DFT results

DyMgPb [I4/mmm, No. 139]; PET-OMat, quasi-harmonic to first order (on a structure that the potential relaxed and DFT didn't); orientationally averaged coefficient of linear thermal expansion α at 300 K from a machine-learned interatomic potential 13.9 ppm/K; average Grüneisen parameter at 300 K from a machine-learning potential 1.49; α_a(300 K) from a machine-learned interatomic potential 10.6 ppm/K; linear thermal expansivity parallel to b at T = 300 K (machine-learned force field) 10.6 ppm/K; linear thermal expansion coefficient α_c at 300 K calculated with a machine learning interatomic potential 20.4 ppm/K
Ac2GeBr [R-3m]; r²SCAN+rVV10; D_calc 7.43 g/cm3; energy relative to competing phases -28 meV/atom; cohesive energy of the solid 4.67 eV/atom; electronic DOS g(E_F) 0.48 per eV per atom
Rb2CdCr2O8·2H2O [P-1]; DD-r²SCANH with spin-orbit coupling; calculated energy gap 5.94 eV
CaB2H6 [R-3, No. 148]; r2SCAN; D_calc 1.52 g/cm3; cohesive energy of the solid 3.54 eV/atom
Hf3BN [R-3m, No. 166]; PBEsol; αK_T (PBEsol, 300 K) 3.25 MPa/K; absolute value of the average CLTE at 300 K, calculated with PBEsol 6.1 ppm/K
Y2ThC3 [P-3m1, No. 164]; r2SCAN; mean atomic volume 17.5 A^3/atom
CuBe2BS4 [I-42m, No. 121]; HSE06; calculated E_g (direct) 3.50 eV; D_calc 3.22 g/cm3; energy relative to competing phases 0 meV/atom
ordered KBr0.5Cl2.5 [P21/c, No. 14]; r²SCAN+rVV10; heat of formation -1.26 eV/atom
CaScSbTe [P4/mmm]; r²SCAN+rVV10; heat of formation -1.40 eV/atom
gallium monoselenide [P-3m1, No. 164]; HSE06+D3; calculated energy gap 1.56 eV; vs experimental value: GaSe (P-6m2): band gap = 2.0 eV (300 K)
SrIr3B2 [P6/mmm]; r2SCAN; mean atomic volume 13.7 A^3/atom
CuHg2S2I [Cmc21]; r2SCAN; D_calc 6.86 g/cm3; energy relative to competing phases 24 meV/atom; cohesive energy of the solid 2.26 eV/atom; vs experimental value: CuHg2S2I (orthorhombic): density = 6.89 g/cm³ (calculated from X-ray cell)
K4HfTe3Cl2 [P21/m]; r²SCAN, of the electrons alone, at long wavelengths; optical anisotropy Δn 0.612; optical refractive index 2.166
AgBiS2 [P4/nmm]; r2SCAN; heat of formation -0.22 eV/atom; vs experimental value: AgBiS2 (phase not stated): formation enthalpy = -0.3073 eV/atom (298 K, EMF)
NaCuCO3 [P21/m, No. 11]; r²SCAN+rVV10; D_calc 3.65 g/cm3; energy relative to competing phases 19 meV/atom; cohesive energy of the solid 5.04 eV/atom
MoMnB2 [Amm2, No. 38]; r2SCAN; magnetization M 0.00 μB per atom
AcTc4Ge2 [Cmmm, No. 65]; r2SCAN; magnetization M 0.00 μB per atom
KCaICl2 [Cmcm, No. 63]; r²SCAN+rVV10; energy relative to competing phases 46 meV/atom
NaYPt2As2 [P63/mmc, No. 194]; PBEsol; electron-phonon resistivity at 300 K 54.4 uOhm cm
IrAsS [Pca21]; r²SCAN+rVV10; calculated E_g (direct) 2.40 eV
YRh3Ga2 [Imma]; r²SCAN+rVV10; heat of formation -0.83 eV/atom
Ag2Ga [P-6m2]; r2SCAN; mean atomic volume 17.1 A^3/atom
Cs2BaO2 [P-3m1, No. 164]; HSE06; calculated energy gap 2.44 eV
RaAgO2 [P4/mmm]; r²SCAN+rVV10; mean atomic volume 17.6 A^3/atom